DFT results

| Formula | Space group | Case | lab value | Method | Remark | Result |
|---|---|---|---|---|---|---|
| wolframite-type MoNiO4 | - | - | band gap 1.7 eV (polycrystal, 295 K, optical reflectance edge); MoNiO4 (C2/m): ordered moment 1.62 μB (for Ni, 1.5 K, neutron powder diffraction) | hybrid DFT (HSE06) | not the ground state | theoretical largest spacing between adjacent energy levels near the Fermi level 2.814 eV; theoretical energy gap between occupied and unoccupied states 2.814 eV; largest on-site spin moment 1.732 μ_B |
| cubic Cs2F6Si | Fm-3m | Sb substituting for Si, on 1 of 4 sublattice sites | - | N12-SX | - | theoretical largest spacing between adjacent energy levels near the Fermi level 4.424 eV; theoretical energy gap between occupied and unoccupied states 1.643 eV; net spin magnetization integrated over the cell 1 μ_B; largest on-site spin moment 0.407 μ_B |